Computed values

Crystal, Space group, System, Method, Remark, Result, experimental value
2H-copper(I) aluminate, -, -1.2% biaxial strain parallel to (11-20), WC, -, mean atomic volume 10 A^3/atom, unstrained CuAlO2 (P63/mmc): volume = 9.99 Å³/atom (diffraction)
tetragonal TaRh2Al, "P4/mmm, No. 123", -, PET-OMAD-S (machine-learned potential), -, mean atomic volume 14 A^3/atom, -
orthorhombic In2BiSbS6, "Pmn21, No. 31", -, PBEsol+D3, -, calculated direct band gap 1.442 eV, -
Heusler HfPd2Sn, -, -, r2SCAN meta-GGA, -, calculated density 12.02 g/cm3; avg. NN distance r_NN 2.839 Å; lattice parameter a 6.557 Å; average of the 8 shortest interatomic distances from the Hf site 2.839 Å, "a = 6.527 Å (cubic MnCu2Al-type full Heusler, 300 K, powder XRD)"
vacancy-ordered double perovskite cesium tin(IV) bromide, "Fm-3m, No. 225", -, GW (G₀W₀@r2SCAN), -, calculated direct band gap 3.741 eV, -
tetragonal V3Pd2, "I4/mmm, No. 139", in the V3Au2 lattice, r2SCAN+SOC, -, calculated E_g 0.0 eV, -
Ru2Rh, R32, -, optB88-vdW, -, mean atomic volume 14 A^3/atom, -
rhombohedral Al2B4N5Sb, "R3, No. 146", -, N12, -, effective mass of electrons 1.43 m0, -
CsNa2Bi, Pmmn, -0.5% uniaxial strain along [010], r2SCAN meta-GGA, -, mean atomic volume 41 A^3/atom, -
α-oxygen (O), -, at 4.5 GPa, sX-LDA, -, calculated E_g 5.5 eV, -
monoclinic nickel(II) tungstate, -, -, PBEsol+DMFT, not the ground state, long-time d-shell moment in the paramagnet (maximum over sites) 1.852 Bohr magnetons; max. instantaneous d moment 1.896 Bohr magnetons, -
Sb5AlN3P3, P3m1, -, LAK, doubtful: the gap is so narrow that the bands may be inverted, hole effective mass (harmonic mean over directions) 0.768 m0, -